9R Cu | HSE06 hybrid DFT | computed band gap: 0.00 eV; vs measured: Cu (Fm-3m): band gap = 0 eV (a metal, no gap)